First-principles data

hybrid DFT (HSE06) gives ordered Ta0.5Nb0.5O2 (I41) a calculated largest spacing between adjacent energy levels near the Fermi level of 2.060 eV and a calculated HOMO-LUMO energy gap ΔEHL of 1.262 eV.
DFT (r2SCAN) gives an iridium substitutional on molybdenum (Ir_Mo) (site 2 of 2) in alpha-NiMoO4 (1-in-4 replacement) a calculated largest spacing between adjacent energy levels near the Fermi level of 0.517 eV. In the lab, undoped NiMoO4 (C2/m) shows an optical gap of 2.81 eV (powder, UV-Vis diffuse reflectance).
DFT (LDA) gives a tantalum substitutional on aluminum (Ta_Al) in WAlO4 (C2/m) (1-in-6 replacement) a calculated largest spacing between adjacent energy levels near the Fermi level of 0.930 eV and a calculated HOMO-LUMO energy gap ΔEHL of 0.000 eV.
DFT (PBEsol) gives a fluorine substitutional on oxygen (F_O) (site 4 of 4) in MgO8Cl2 (P21/c) (1-in-32 replacement) a calculated largest spacing between adjacent energy levels near the Fermi level of 4.107 eV and a calculated HOMO-LUMO energy gap ΔEHL of 0.792 eV.
DFT (r2SCAN) gives Mg26MnSe27 (F-43m) a calculated largest spacing between adjacent energy levels near the Fermi level of 2.898 eV and a calculated HOMO-LUMO energy gap ΔEHL of 2.898 eV.
OFR2 predicts that Ca3SiO5 (P63mc) has a calculated largest spacing between adjacent energy levels near the Fermi level of 2.932 eV and a calculated HOMO-LUMO energy gap ΔEHL of 2.932 eV.
DFT (r2SCAN) gives Ti substituting for Ga in rhombohedral LaGaO3 (R-3c) (25% Ti) a calculated largest spacing between adjacent energy levels near the Fermi level of 3.525 eV and a calculated HOMO-LUMO energy gap ΔEHL of 0.732 eV. Experimentally, undoped LaGaO3 (Pnma) has a band gap of 4.4 eV.
GW (G0W0 from r2SCAN) predicts that Sb substituting for P (site 8 of 8) in InGa7P8 (R3m) (1 in 24) has a calculated largest spacing between adjacent energy levels near the Fermi level of 1.972 eV and a calculated HOMO-LUMO energy gap ΔEHL of 1.972 eV.
HSE12s gives Ni substituting for Li in a sheet of LiH2N (8.33% Ni) a calculated largest spacing between adjacent energy levels near the Fermi level of 3.456 eV, a calculated HOMO-LUMO energy gap ΔEHL of 3.456 eV, a total spin moment ms of the cell of 1 μB and a maximum atom-resolved spin moment of 1.011 μB.
hybrid DFT (HSE06) gives a neutral vacancy on the indium sublattice (V_In) (site 1 of 4) in In4Ga2As5Sb (P1) (24 atoms/cell) a calculated largest spacing between adjacent energy levels near the Fermi level of 0.356 eV and a calculated HOMO-LUMO energy gap ΔEHL of 0.000 eV.
hybrid DFT (HSE06) gives a tantalum substitutional on copper (Ta_Cu) in chalcopyrite CuGaSe2 (I-42d) (1-in-8 replacement) a calculated largest spacing between adjacent energy levels near the Fermi level of 0.819 eV, a calculated HOMO-LUMO energy gap ΔEHL of 0.000 eV, a total spin moment ms of the cell of 0.000 μB and a maximum atom-resolved spin moment of 0.000 μB. When undoped CuGaSe2 (I-42d) is measured, the band gap is 1.69 eV (single crystal).
r2SCAN+D3(BJ)-ATM gives InAl2P2As (P63mc) a calculated largest spacing between adjacent energy levels near the Fermi level of 1.218 eV and a calculated HOMO-LUMO energy gap ΔEHL of 1.218 eV.
M08-SO predicts that Na2CdSTe (P3m1) has a calculated largest spacing between adjacent energy levels near the Fermi level of 3.523 eV and a calculated HOMO-LUMO energy gap ΔEHL of 3.523 eV.
DD-r2SCANH gives Si substituting for Ge in GeSe2 (I-42d) (1 in 16) a calculated largest spacing between adjacent energy levels near the Fermi level of 2.875 eV and a calculated HOMO-LUMO energy gap ΔEHL of 2.875 eV. In experiments on undoped GeSe2 (amorphous), the optical gap is 2.2 eV (optical absorption).
DD-r2SCANH gives In5AlP3As3 (P1) a calculated largest spacing between adjacent energy levels near the Fermi level of 1.251 eV and a calculated HOMO-LUMO energy gap ΔEHL of 1.251 eV.
hybrid DFT (HSE06) gives a lead substitutional on arsenic (Pb_As) in Rb2AsP2 (Fmmm) (1-in-6 replacement) (remark: doubtful: a missing or small moment may come from starting with too little spin, or none) a calculated largest spacing between adjacent energy levels near the Fermi level of 1.080 eV, a calculated HOMO-LUMO energy gap ΔEHL of 0.000 eV, a total spin moment ms of the cell of 0.000 μB and a maximum atom-resolved spin moment of 0.000 μB.